Simulation summary

zinc-blende GaBi in F-43m, (110) surface, 6.7 Å film; vdW-DF-cx; E_vac − EF: 4.08 eV
ordered W0.5Mo0.5S0.5Te1.5 in P3m1, neutral native W interstitial (W_i), 24-atom cell, μi = μi(pure element); rev-vdW-DF2; defect formation energy: 4.30 eV
Nb2CN in R-3m, Ti at the Nb position (TiNb), Ti doping level: 25%; DFT-r2SCAN; unit-cell parameter a: 3.117 angstrom; lattice constant c: 15.34 angstrom; ⟨dNN⟩ (dopant site, 6-fold coordination): 2.178 angstrom; relative change in mean atomic volume: -2.864 %
ordered Sc0.5In0.5N(1 1 0) slab in P4/mmm, 11.5 Å thick film; DFT-HSE06 (remark: doubtful: the step to a band edge, which was taken from another method's bands, may not hold here); theoretical Eg (direct): 1.393 eV
LiAg, (001) film, about 9 Å thick, with Pd for the outermost Ag; DFT-PBE (remark: doubtful); mean density of states in a window of roughly ±0.2 eV centred on EF: 0.275 states/eV per atom
InGaAl2N4 in P-42m, neutral In-on-Al antisite, 32-atom cell, from the pure elements; DFT-PBE; defect formation energy: 3.18 eV
baddeleyite-type TiO2(0 0 1) slab in P21/c, 7.4 Å thick film; LDA+U (remark: doubtful: the cells may differ in a second way, such as a distortion that only some of them made, so their differences needn't come from the stated change); ionization potential (IP): 7.76 eV; vs experiment: TiO2 (P42/mnm): ionisation energy 7.36 eV (single crystal, (001) face, photoelectron spectroscopy)
WVS3Se in P3m1, neutral S vacancy (site 3 of 3), 24-atom cell, from the pure elements; DFT (LDA) (remark: doubtful: it includes the strain energy of another functional's geometry); defect formation energy: 1.89 eV
Zr2CN(1 1 0) slab in P4/mmm, 6.9 Å thick film; DFT-r2SCAN (remark: doubtful: it includes the strain energy of another functional's geometry); surface formation energy: 1.60 J/m2
Mg3Li2Au in P-3m1, (10-10) surface, 8.0 Å film; DFT-PBE; E_vac − EF: 2.77 eV
Ca2SrPBi in P4/mmm, (110) surface, 6.1 Å film; DFT-PBE; electron affinity χ: 3.27 eV
FeCoPd in Imm2, neutral Fe-on-Co antisite (FeCo), 27-atom cell, μi = μi(pure element); PET-OMat-S (machine-learned potential); defect formation energy: -0.03 eV
InB2N3, neutral N monovacancy (VN) in a sheet, 24-atom supercell; PBE+D3(BJ); electron affinity χ: 3.24 eV
In2GaN3 in P3m1, neutral interstitial H (H_i), 36-atom cell, μi = μi(pure element); AM05 (remark: doubtful: it includes the strain energy of another functional's geometry); defect formation energy: 1.18 eV
Nb3S4 in P63/m, Se at the S position (SeS) (6-fold site), on 1 of 16 sublattice sites; GFN1-xTB (tight binding); mean density of states in a window of roughly ±0.4 eV centred on EF: 0.754 states/eV per atom
TiCrC2 in R-3m, (11-20) surface, 7.3 Å film; DFT-PBEsol (remark: doubtful); E_vac − EF: 4.42 eV
MgZn2O3 in P3m1; TPSS; theoretical widest gap in the density of states around EF: 1.335 eV; theoretical ε(lowest unoccupied) − ε(highest occupied): 1.335 eV; vs experiment: MgZn2O3 (alloy, P63mc): band gap 3.99 eV (film, optical transmission)
Cd2TeSe in P-4m2; vdW-DF-cx; E_mix (ref. CdTe and CdSe, both F-43m): 13.79 meV per atom
ordered Al1.5Ga0.5O3 in R3, Sn at the Al position (SnAl) (site 2 of 3), Sn doping level: 8.33%; DFT-r2SCAN; net magnetic moment of the simulation cell (spin only): 1 μ_B; maximum spin magnetic moment on a single atom: 0.347 μ_B
Fe2Co3Ni3 in P-4m2; PET-OMat-S (machine-learned potential); enthalpy of formation: -0.04 eV/atom
HfSn3O8 in I-42m; MACE-MPA-0+D3(BJ) (machine-learned potential); enthalpy of formation: -2.28 eV/atom
ZrSiC2 in P3m1; DFT-r2SCAN; theoretical widest gap in the density of states around EF: 0.651 eV; theoretical ε(lowest unoccupied) − ε(highest occupied): 0.651 eV
ordered Sn0.25Si0.25Ge0.5(11-20) slab in R3m, 6.2 Å film with H-terminated surfaces; DFT-PBEsol; electron affinity χ: 3.42 eV
CsH2PO4 in P21/m, neutral Cs vacancy, 32-atom cell; rev-vdW-DF2 (remark: doubtful: the cell's symmetry or starting geometry may have kept it from a lower structure); maximum spin magnetic moment on a single atom: 0.148 μ_B
AlTaO4 in Pbcn; HSE06@PBE; theoretical Eg (direct): 5.325 eV
La2ScAlO6(11-20) slab in R-3, 5.6 Å thick film; DFT-PBE; electron affinity χ: 2.04 eV
ordered Ge2.5Si0.5N4 in F-43m, neutral Ge monovacancy (VGe) (4-fold site), 28-atom cell, μi = μi(pure element); DFT-PBEsol; defect formation energy: 8.53 eV
Zr3Se2S4, sheet; DFT-r2SCAN; unit-cell parameter a: 6.461 angstrom; cell parameter along the b axis: 11.19 angstrom; mean NN distance: 2.596 angstrom; thickness t measured between outermost atomic centres: 3.211 angstrom; average distance between Zr and its 6 nearest neighbours: 2.612 angstrom
ScVSiGe(0 1 0) slab in Pmc21, 5.1 Å thick film; DFT-PBEsol; mean NN distance: 2.464 angstrom; extent of the slab's atomic coordinates along the surface normal: 4.367 angstrom; minimum distance between any two atoms: 2.340 angstrom
HfC, (001)-cut slab, around 12 angstroms thick, outermost hafnium swapped out for vanadium; DFT-PBEsol; theoretical energy gap: 0.00 eV
FeB-type TiSi in Pnma, (001) surface, 4.9 Å film; DFT (LDA); mean NN distance: 2.436 angstrom; extent of the slab's atomic coordinates along the surface normal: 4.286 angstrom; minimum distance between any two atoms: 2.356 angstrom
antiperovskite Sc3AlC in Pm-3m; DFT-PBE; unit-cell parameter a: 4.512 angstrom; vs experiment: a = 4.48 Å (powder)